{"compound": "indium aluminum antimonide (InAl4Sb5)", "space_group": "Imm2, No. 44", "method": "an optimally tuned hybrid with spin-orbit coupling", "computed bandgap energy [eV]": 1.52}
{"compound": "Sr5Bi3", "space_group": "P63/mcm", "method": "r2SCAN+rVV10", "crystal density [g/cc]": 5.83, "energy above the convex hull of competing phases [meV atom⁻¹]": -42, "cohesive energy [eV/atom]": 3.26, "N(E_F) [per eV per atom]": 0.05, "experiment": "density = 5.77 g/cm³ (Mn5Si3 type, X-ray diffraction)"}
{"compound": "calcium platinum silicide (Ca2Pt8Si)", "space_group": "Amm2, No. 38", "method": "r2SCAN", "computed bandgap energy [eV]": 0.00}
{"compound": "strontium yttrium platinum phosphide (SrY15Pt16P16)", "space_group": "Fmm2, No. 42", "method": "r2SCAN", "formation energy [eV/atom]": -1.49}
{"compound": "tantalum boride (Ta3B4)", "space_group": "Immm, No. 71", "system": "(010) surface", "method": "r2SCAN", "E_vac − E_F [eV]": 4.14}
{"compound": "vanadium cobalt silicide (VCoSi)", "space_group": "Pnma, No. 62", "method": "r2SCAN", "compression modulus [GPa]": 194}
{"compound": "Al3 Cr4 Mg4 S16 Sb1(011) slab", "space_group": "P2/m, No. 10", "method": "r2SCAN", "specific surface energy [J/m²]": 0.93}
{"compound": "zirconium niobium nitride (ZrNbN2)", "space_group": "P63/mmc, No. 194", "system": "(20-23) surface", "method": "r2SCAN", "specific surface energy [J/m²]": 1.71}
{"compound": "tantalum nickel germanide (Ta2NiGe)", "space_group": "P21/m, No. 11", "system": "(100) surface, no spin", "method": "r2SCAN", "specific surface energy [J/m²]": 2.16}
{"compound": "V4W3", "space_group": "I4/mmm", "method": "r2SCAN", "average volume per atom [Å3/atom]": 14.3}
{"compound": "cadmium beryllium zirconium oxide (Cd15Be8ZrO24)", "space_group": "P1, No. 1", "method": "r2SCAN", "average volume per atom [Å3/atom]": 12.1}
{"compound": "Hf2Ni3Al5 intermetallic", "space_group": "Cmc21, No. 36", "system": "(100) surface, no spin", "method": "r2SCAN", "specific surface energy [J/m²]": 2.12}
{"compound": "Al7 N16 Sb1 Ti8", "space_group": "P-1, No. 2", "method": "r2SCAN", "average volume per atom [Å3/atom]": 9.2}
{"compound": "Bi2CuO4", "space_group": "P4/ncc", "method": "PBEsol", "largest local moment [μB]": 0.50, "spontaneous magnetization [T]": 0.00, "energy advantage of parallel spin alignment over the best alternative arrangement [meV per magnetic atom]": -26, "experiment": "ordered moment = 0.93 μB (for Cu, 1.5 K, neutron powder diffraction)"}
{"compound": "FeCo7 intermetallic", "space_group": "Fm-3m, No. 225", "system": "mercury dissolved at low concentration", "method": "r2SCAN", "solution enthalpy ΔH_sol of mercury [eV]": 1.89, "solution energy of Hg referenced to its chemical potential at saturation [eV]": 1.89, "ΔV per Hg atom [Å3]": 8.6}
{"compound": "Ca18 Ga17 S27 Sc1 Se18", "space_group": "P3m1, No. 156", "method": "vdW-DF-cx", "average volume per atom [Å3/atom]": 24.1}
{"compound": "samarium rhodium germanide (Sm2RhGe3)", "space_group": "Fmmm, No. 69", "system": "(113) surface", "method": "r2SCAN", "E_vac − E_F [eV]": 3.69}
{"compound": "I1 Nd3 O7", "space_group": "C2221, No. 20", "method": "r2SCAN", "formation energy [eV/atom]": -2.59}
{"compound": "CdIn4As4Se", "space_group": "R3m", "method": "r2SCAN", "formation energy [eV/atom]": -0.46}
{"compound": "tetragonal CaTiO3", "space_group": "I4/mcm", "method": "HSE06", "computed minimum direct energy gap [eV]": 3.90, "experiment": "CaTiO3 (orthorhombic perovskite, Pnma): smallest direct gap = 3.5 eV (Gamma-Gamma, approximate)"}
{"compound": "discandium carbide", "space_group": "P-3m1, No. 164", "method": "r2SCAN, harmonic", "r2SCAN-calculated lowest optical vibrational frequency at Γ (minus sign for imaginary modes) [cm⁻¹]": 208, "r2SCAN frequency of the highest-lying Γ phonon before the LO-TO correction [cm⁻¹]": 442, "min. cell-doubling phonon freq. (r2SCAN, imaginary as negative) [cm⁻¹]": 35, "largest-magnitude imaginary frequency in the r2SCAN phonon spectrum (shown as negative, 0 if none) [cm⁻¹]": 0, "highest frequency in the r²SCAN phonon dispersion [cm⁻¹]": 586, "r²SCAN mean phonon frequency [cm⁻¹]": 300}
{"compound": "yttrium zirconium oxide (Y3ZrO)", "space_group": "Pm-3m, No. 221", "method": "r2SCAN", "particle elongation (Gibbs–Wulff construction)": 1, "particle flatness (Wulff model)": 1, "weighted surface energy of the Wulff shape [J/m²]": 1.153, "formation energy of a 5 nm nanoparticle [eV/atom]": -0.949}
{"compound": "Zr2Fe3Si", "space_group": "P63/mmc", "system": "(11-22) surface", "method": "r2SCAN", "E_vac − E_F [eV]": 3.81}
{"compound": "perovskite KZnF3", "space_group": "Pm-3m", "system": "start: r²SCAN", "method": "G₀W₀@r2SCAN", "smallest direct quasiparticle gap from G0W0 on top of r2SCAN [eV]": 10.02, "E_g,dir − E_g (G0W0 on r2SCAN) [eV]": 1.76}